First-principles data

When unstrained Co9S8 (Fm-3m) is measured, the volume is 14.39 Å³/atom (diffraction).
Task: estimate the MACE-MPA-0 (machine-learned potential) result for Co9S8 (space group Fm-3m) (+2.25% biaxial strain in the (001) plane).
Answer: V/N 14.2 Å³/atom

Q: What does Tersoff (force field) give for ordered Ge0.4Si0.6 (space group Cm, no. 8) (at 2 GPa)?
A: The V/N is 20.6 Å³/atom.

Q: What does PBE give for Bi2AuAg (space group Immm, no. 71)?
A: The V/N is 26.6 Å³/atom.

Task: estimate the PBE result for SrAl2ZrO6 (space group Imm2) (+1.6% biaxial strain in the (001) plane).
Answer: V/N 10.9 Å³/atom